According to DFT (r2SCAN), monoclinic SrYCu4 in C2/m has a calculated E_gap of 0.00 eV. At the r²SCAN+rVV10 level, SrPbTe2 in R-3m shows a formation energy per atom of -1.24 eV/atom. According to hybrid DFT (HSE06), tetragonal Mg3BN3 in P4/mmm has a calculated smallest direct gap of 1.54 eV. At the hybrid DFT (HSE06) level, trigonal Ge7S3 in P-3 shows a calculated E_gap of 0.95 eV. At the r²SCAN+rVV10 level, CuIn2Al2F15 in P-1 shows a formation energy per atom of -3.03 eV/atom. At the an estimate of Ce³⁺'s light (PBEsol ΔSCF and a learned potential's force constants, scaled to measurement) level, BaSi4O9 in P-6c2 shows an estimated Ce³⁺ 5d→4f emission energy of 3.47 eV. At the G0W0 from r²SCAN (with r²SCAN's spin-orbit coupling added) level, orthorhombic NH4InSeS in I2_12_12_1 shows a calculated direct bandgap Eg,dir (G0W0 with SOC) of 3.18 eV and a calculated energy difference between the lowest direct and fundamental quasiparticle gaps (G₀W₀ including spin–orbit coupling) of 0.00 eV. At the r²SCAN+rVV10 level, triclinic In4Al4SbAs7 in P1 shows a formation energy per atom of -0.44 eV/atom. At the hybrid DFT (HSE06) level, trigonal ScBeAlC2 in P3m1 shows a calculated E_gap of 1.02 eV. According to r²SCAN+rVV10, the (0001) surface of Rb2Sr8Te9 in R-3m has an IE (semilocal DFT) of 1.16 eV and a semilocal electron affinity χ = E_vac − EC of -0.73 eV. At the r²SCAN+rVV10 level, HgIn2Se4 in I-42m shows a shear modulus μ of 16 GPa and a tensile modulus of 43 GPa. According to r²SCAN+rVV10, monoclinic B5C6N5 in Cm has a formation energy per atom of -0.83 eV/atom.